Simulation summary

HSE06@PBE run on YGa2AlN4 (space group Pm, no. 6), +1.6% uniaxial strain along [100] finished: computed band gap = 2.61 eV
HSE06@PBE run on SrPbCl4 (space group R-3m, no. 166) finished: computed band gap = 5.24 eV
HSE06 run on Ge2SSe, two-dimensional crystal, +1.5% biaxial strain in its plane finished: computed band gap = 1.65 eV
HSE06@PBE run on Ga3AlN4 (space group Amm2, no. 38), at 1.5 GPa finished: computed band gap = 3.60 eV [expt.: Al0.25Ga0.75N (alloy): optical gap 4.2 eV (film, nanostructure, 10 K, approximate absorption edge, waveguide layer in GaN quantum dot heterostructure, photoluminescence excitation)]
r²SCAN run on MgP2ZrS6, two-dimensional crystal, on the lattice of MgP2TiS6 finished: computed band gap = 0.00 eV
LAK run on GeSi5C6 (space group P31m), +1% biaxial strain in the (10-10) plane finished: computed band gap = 3.15 eV
PBE run on SrYCo4C4 (space group F222), -3% biaxial strain in the (001) plane finished: computed band gap = 0.00 eV
PBE+SOC run on trigonal Te (remark: doubtful: so small a gap may close between the k-points) finished: computed band gap = 0.03 eV [expt.: band gap 0.33 eV]
PBEsol+SOC run on CsCl-type InY, on the lattice of MgY finished: computed band gap = 0.00 eV
HSE06@PBE run on Ta2O5 (space group Cmmm, no. 65), +3% uniaxial strain along [001] finished: computed band gap = 3.83 eV [expt.: unstrained Ta2O5 (phase not stated): band gap 4.0 eV (approximate)]
r²SCAN run on anatase HfO2 (space group I41/amd, no. 141) finished: computed band gap = 5.00 eV [expt.: HfO2 (monoclinic, P21/c): band gap 6.0 eV (approximate)]
HSE06@PBE run on Li2O (space group Fm-3m, no. 225), at 8 GPa finished: computed band gap = 6.84 eV [expt.: Li2O (Fm-3m) at ambient pressure: band gap 8.0 eV]